First-principles data

Cs2Se in P63/mmc / LDA / mean atomic volume 37.8 Å3/atom
PdCoSi4 in P4/mmm, (001) in-plane biaxial strain of +2.25% / PBE / mean atomic volume 14.7 Å3/atom
Mo3ZrS8 in P-6m2 / LDA / mean atomic volume 17.8 Å3/atom
In in P6/mmm / r2SCAN / mean atomic volume 27.2 Å3/atom [experimental value: In (I4/mmm): volume = 26.14 Å³/atom (diffraction)]
ordered FeS0.5Se0.5 in P4mm / rev-vdW-DF2 / mean atomic volume 17.0 Å3/atom
MoSiC2 in P63mc / LDA / mean atomic volume 11.3 Å3/atom
ordered Cd3As1.5P0.5 in R-3m / LDA / mean atomic volume 24.2 Å3/atom
YGa3O6 in R3, (0001) in-plane biaxial strain of -2% / PBE / mean atomic volume 10.8 Å3/atom
CsCl-type CaHg / RPBE / mean atomic volume 29.1 Å3/atom
AgCo in R-3m / PBE / mean atomic volume 14.6 Å3/atom
Na2CoGaO4 in P-3m1, pressurized to 20 GPa / MACE-MPA-0 (machine-learned potential) / mean atomic volume 9.2 Å3/atom
Si2CGe in P3m1, (11-20) in-plane biaxial strain of +0.8% / GFN1-xTB (tight binding) / mean atomic volume 16.7 Å3/atom